DFT results

Calculations on Be2NiZnAl2 (Pm, No. 6) (at 4 GPa) with GGA-PBE yield a cell parameter a of 5.507 angstrom, a cell length b of 4.805 angstrom, a unit cell dimension c of 6.333 angstrom, a ρ_calc of 4.254 g cm⁻³, an average nearest-neighbor distance ⟨d_NN⟩ of 2.258 angstrom and a distance from nickel to the closest atom in its first coordination shell of 2.243 angstrom.

With GGA-PBE, we obtain for ZrPdSi2 (P4/mmm, No. 123) a heat of formation of -0.56 eV/atom.

With SevenNet-0 (machine-learned potential), we obtain for Ba3Sc2O5F2 (I4/mmm, No. 139) an elastic stiffness coefficient c11 of 138.0 GPa, an elastic stiffness coefficient c12 of 52.55 GPa, an elastic stiffness coefficient c13 of 30.33 GPa, an elastic stiffness coefficient c33 of 63.93 GPa and an elastic stiffness coefficient c44 of -26.66 GPa.

With r²SCAN, we obtain for zinc-blende SiGe (-1% biaxial strain in the (001) plane) an elastic strain energy of 2.239 meV per atom and an average in-plane normal stress (+ tensile, − compressive) of -1.707 GPa.

Calculations on MoAg (Cmmm, No. 65) with GGA-PBE yield a DOS within ~0.2 eV of E_F of 0.734 states/eV per atom.

Calculations on ReSTe (R3m, No. 160) with optB88-vdW yield a heat of formation of -0.01 eV/atom.

Calculations on Ti3CrMo2N6 (P-6, No. 174) (-1.5% biaxial strain in the (0001) plane) with SevenNet-0 (machine-learned potential) yield an elastic strain energy of 5.090 meV per atom and an average in-plane normal stress (+ tensile, − compressive) of -5.093 GPa.

With PBE+D3(BJ), we obtain for Mo4S3Se5 (Pm, No. 6) (-0.5% uniaxial strain along [100]) a direction-averaged hole mass m_h (harmonic mean) of 0.882 m₀, an elastic strain energy of 0.313 meV per atom and a uniaxial tensile stress (negative in compression) of -0.952 GPa.

With r²SCAN, we obtain for vacancy-ordered double perovskite Cs2SnCl6 (Fm-3m, No. 225) a calculated VBM–CBM gap of 3.19 eV. Experiment gives it an optical gap of 4.66 eV (diffuse reflectance).

With GGA-PBE, we obtain for Ga3B3N5As (Cm) (on the lattice of Al3B3N5As) a calculated smallest valence-to-conduction band gap at the same k-point of 1.057 eV.

With GGA-PBEsol, we obtain for KSbS2 (C2/c) (+1.12% shear strain between [001] and [010]) a calculated smallest valence-to-conduction band gap at the same k-point of 1.468 eV. Experiment gives unstrained KSbS2 (C2/c) a band gap of 1.67 eV (polycrystal, 300 K, database entry flagged as not calculated).

Calculations on brookite TiO2 (+0.5% biaxial strain in the (001) plane) with RPBE yield an electron effective mass m* of 1.63 m₀. In the lab, unstrained TiO2 (anatase, I41/amd) shows an electron mass of 1 m_e (approximate).

Calculations on ScInN2 (P4/mmm, No. 123) (+1% uniaxial strain along [001]) with SevenNet-0 (machine-learned potential) yield an elastic strain energy of 0.772 meV per atom and a uniaxial tensile stress (negative in compression) of 1.995 GPa.

With GGA-PBEsol, we obtain for GeSi5N8 (R-3m, No. 166) (-0.75% biaxial strain in the (0001) plane) (remark: without LO-TO splitting) a top zone-centre optical mode of 947 1/cm.

With r²SCAN, we obtain for TiTaNbN3 (C2/c, No. 15) a cell volume per atom of 10.3 Å3/atom.

Calculations on CsGaO2 (Fd-3m, No. 227) (at 5 GPa) with WC yield a calculated VBM–CBM gap of 2.97 eV.

Calculations on SiSn (F-43m, No. 216) with MACE-MPA-0 (machine-learned potential) yield a heat of formation of 0.14 eV/atom.

With PBE+D4, we obtain for rock-salt LiCl (Fm-3m, No. 225) (-1% biaxial strain in the (001) plane) a calculated smallest valence-to-conduction band gap at the same k-point of 6.512 eV. When unstrained LiCl (NaCl structure, Fm-3m) is measured, the band gap is 9.4 eV.

Calculations on molybdenite (MoS2) (P63/mmc, No. 194) (at 1 GPa) with GFN1-xTB (tight binding) (remark: doubtful: it relaxed to a cell whose proportions differ from the given one's by over 8%) yield a bulk elastic modulus of 59 GPa. Measurements on MoS2 (P63/mmc) at ambient pressure find a bulk modulus of 53.4 GPa (powder, energy-dispersive synchrotron XRD in a diamond anvil cell).

With PET-OMat-S (machine-learned potential), we obtain for TiWGe2 (Pmm2) a minimum optical phonon frequency ω_min at the Γ point (imaginary modes negative) of 123.2 1/cm.

With GGA-PBE, we obtain for Al4P2AsSb (Cm, No. 8) a heat of formation of -0.44 eV/atom.

With SevenNet-l3i5+D3(BJ) (machine-learned potential), we obtain for LiBPbO4 (I-4, No. 82) a heat of formation of -1.71 eV/atom.

Calculations on TiWO5 (Pmn21, No. 31) with GGA-PBE yield a longest W–neighbour distance in the first coordination sphere of 2.182 angstrom.

With GGA-PBE, we obtain for GdYSb2 (R-3m, No. 166) a heat of formation of -1.17 eV/atom.

Calculations on Sn3SiC4 (P-43m, No. 215) (+0.5% biaxial strain in the (001) plane) with GGA-PBEsol yield a direction-averaged hole mass m_h (harmonic mean) of 0.499 m₀, an elastic strain energy of 0.531 meV per atom and an average in-plane normal stress (+ tensile, − compressive) of 1.254 GPa.

With GGA-PBE, we obtain for Pd8PI (P-4, No. 81) (+2% uniaxial strain along [110]) a calculated VBM–CBM gap of 0.00 eV.

With DFT-LDA, we obtain for SnGe (P63mc, No. 186) a minimum optical phonon frequency ω_min at the Γ point (imaginary modes negative) of 40.94 1/cm.

With GGA-PBE, we obtain for CdPdO2 (P4/mmm, No. 123) (remark: without LO-TO splitting) a top zone-centre optical mode of 563 1/cm.

Calculations on t-HfO2 (+3% biaxial strain in the (001) plane, other dimensions held) with GGA-PBEsol yield an average nearest-neighbor distance ⟨d_NN⟩ of 2.083 angstrom, a distance from oxygen to the closest atom in its first coordination shell of 2.083 angstrom and a longest O–neighbour distance in the first coordination sphere of 2.083 angstrom.

With r²SCAN, we obtain for HfSnS4 (C2/c, No. 15) (remark: doubtful) an electron effective mass m* of 1.29 m₀.

Calculations on Ga2YBN4 (Pm, No. 6) with SevenNet-l3i5 (machine-learned potential) yield a cell volume per atom of 11.9 Å3/atom.

Calculations on Li2CuBi (Fm-3m, No. 225) with PET-MAD-S 1.6 (machine-learned potential) yield an elastic stiffness coefficient c11 of 34.34 GPa, an elastic stiffness coefficient c12 of 47.63 GPa and an elastic stiffness coefficient c44 of 41.67 GPa.